Compound, Space group, Case, Method, Remark, Result, experiment
Pd, Fm-3m, "(111) surface, 13.4 Å film", r²SCAN, -, work function 5.22 eV, "work function = 5.67 eV ((111) face, from a review of measurements)"
Sr3Pd6Sn3AsP2, "Fmm2, No. 42", -, r²SCAN, -, density of states within about 0.4 eV of the Fermi level 0.423 states/eV per atom; energy of mixing from SrPd2SnP and SrPd2SnAs in the I4mm structure -5.313 meV/atom, -
Zr2GeSiO8, "C2, No. 5", -, PBEsol, -, volume 24.3 Å³/atom, -
ZrCu4Al8, "C2/m, No. 12", "Cd dopant on an Al site (Cd_Al) (12-fold site), sublattice concentration 1/16", PBEsol, -, density of states within about 0.4 eV of the Fermi level 0.326 states/eV per atom, -
IrRhNi2Al4(11-20) surface, "R-3m, No. 166", d_slab = 10.4 Å, vdW-DF2, doubtful: it includes the strain energy of another functional's geometry, surface energy 0.92 J/m2, -
RhSi3As2, "P1, No. 1", "Ru dopant on a Rh site (Ru_Rh) (site 1 of 2), sublattice concentration 1/6", HSE06, doubtful: it includes the strain energy of another functional's geometry, substitution energy 1.34 eV, -
Pd13Ni2, "P-1, No. 2", -, MACE-MPA-0 (machine-learned potential), without LO-TO splitting, highest zone-center phonon frequency 202 cm-1, -
La2RuFeSi4(010) surface, "Amm2, No. 38", d_slab = 10.5 Å, PBEsol, -, net magnetic moment 0.06 μB/atom, -
Be2CuGaS4, I-42m, "Sn substituting for Ga, 1 in 4", GAM, -, substitution energy 2.25 eV, -
Ti2Ni2Ag, "P4/mbm, No. 127", "Nb dopant on a Ti site (Nb_Ti), sublattice concentration 1/12", LDA, -, density of states within about 0.4 eV of the Fermi level 0.911 states/eV per atom, -
LuBiO4(010) surface, "C2/c, No. 15", d_slab = 16.4 Å, HSE06, -, electron affinity 5.95 eV, -
HfZr2, "P6/mmm, No. 191", "neutral Zr vacancy (V_Zr), 36-atom supercell, Zr-rich conditions", optB88-vdW, doubtful: it includes the strain energy of another functional's geometry, formation energy 1.86 eV, -
Sr3Ni3Ga4(11-20) surface, "R3m, No. 160", d_slab = 5.1 Å, PBEsol, -, surface energy 1.08 J/m2, -
CdZn2STeSe, "Cm, No. 8", -, rVV10, -, calculated band gap 0.58 eV, -
Cu2AlBS4, C2, -, PBEsol, -, median energy of the optical transitions 5.621 eV, -
Mo8MgAl39, "C2, No. 5", -, r²SCAN+SOC, -, density of states within about 0.4 eV of the Fermi level 0.189 states/eV per atom, -